{"compound": "rock-salt LaSb", "method": "optB88-vdW", "calculated band-gap energy [eV]": 0.0, "experimental value": "band gap 0 eV (NaCl type, a metal, no gap)"}
{"compound": "Na2Te (sodium telluride)", "space_group": "Fm-3m, #225", "method": "r2SCAN0", "calculated band-gap energy [eV]": 3.9}
{"compound": "Zn3As2", "space_group": "P42/nmc", "system": "on the r2SCAN structure", "method": "HLE17", "calculated band-gap energy [eV]": 0.4, "experimental value": "Zn3As2 (tetragonal): band gap 0.93 eV (300 K)"}
{"compound": "pyrochlore Y2Ti2O7", "method": "r2SCAN+D4", "calculated band-gap energy [eV]": 3.3}
{"compound": "Ag6Mo10O33 (silver molybdenum oxide)", "space_group": "P-1, #2", "method": "PBE0", "remark": "it relaxed far from the starting structure", "calculated band-gap energy [eV]": 4.3}
{"compound": "bytízite (Cu3SbSe3)", "system": "r2SCAN-optimized structure", "method": "r2SCANh", "calculated band-gap energy [eV]": 1.3, "experimental value": "band gap 0.95 eV (powder, 295 K, optical absorption edge)"}
{"compound": "EuMnO3 (europium manganese oxide)", "space_group": "Pnma, #62", "method": "HSE06 hybrid DFT", "calculated band-gap energy [eV]": 1.8}
{"compound": "olivine LiMgPO4", "method": "HSEsol", "calculated band-gap energy [eV]": 7.6}
{"compound": "BaFe2Se3 (barium iron selenide)", "space_group": "Pnma, #62", "method": "r2SCAN+D3", "calculated band-gap energy [eV]": 1.0, "experimental value": "band gap 0.25 eV (single crystal, 300 K, optical conductivity onset from reflectivity)"}
{"compound": "rock-salt YN", "system": "r2SCAN-optimized structure", "method": "DD-r2SCANH with spin-orbit coupling", "calculated band-gap energy [eV]": 1.1, "experimental value": "band gap 1.5 eV"}
{"compound": "alpha-Cd3P2", "space_group": "P42/nmc", "method": "HSE06 hybrid DFT", "calculated band-gap energy [eV]": 0.7, "experimental value": "band gap 0.55 eV (bulk)"}
{"compound": "demicheleite-(Cl) (BiSCl)", "space_group": "Pnma, #62", "method": "HSE06+D3", "calculated band-gap energy [eV]": 2.5, "experimental value": "band gap 1.89 eV (experimental value quoted from Springer Materials)"}
{"compound": "Rb3Nb2AsSe11", "space_group": "Cc, #9", "system": "lattice parameters and atomic positions from r2SCAN+rVV10", "method": "LC-ωPBE", "calculated band-gap energy [eV]": 6.5}
{"compound": "Nd2Te3 (neodymium telluride)", "space_group": "Pnma, #62", "method": "r2SCAN-L", "remark": "4f levels left out", "calculated band-gap energy [eV]": 0.2, "experimental value": "Nd2Te3 (phase not stated): band gap 0.8 eV"}
{"compound": "WCl4 (tungsten chloride)", "space_group": "C2/m, #12", "method": "revTPSS", "calculated band-gap energy [eV]": 0.5}
{"compound": "CaZnOS", "space_group": "P63mc, #186", "system": "r2SCAN-optimized structure", "method": "evGW0", "calculated band-gap energy [eV]": 4.8, "experimental value": "band gap 3.7 eV (hexagonal)"}